Computed values

At the r²SCAN level, chalcopyrite BeSiAs2 (space group I-42d, tetragonal) shows a static k value of 10.6.

According to PBEsol, cobalt triantimonide skutterudite (at a pressure of 0.5 GPa) (remark: without LO-TO splitting) has a highest optical phonon frequency at Γ of 278 1/cm. Experimentally, CoSb3 (Im-3) at ambient pressure has a highest zone-centre phonon of 275 cm⁻¹ (infrared reflectivity).

According to PET-MAD-S 1.6 (machine-learned potential), HgCdSTe (space group R3m, rhombohedral) has a single-crystal elastic constant C44 of 11.79 GPa, a VRH Poisson's ratio of 0.351, a longitudinal wave speed c_L in a polycrystal of 3.115 km s⁻¹, a v_t (polycrystal) of 1.494 km s⁻¹ and a Debye temperature from elastic constants of 160.1 K.

According to N12, RbAlO2 (rubidium aluminate) (space group I-42d, tetragonal) has a ΔH_f of -2.51 eV/atom.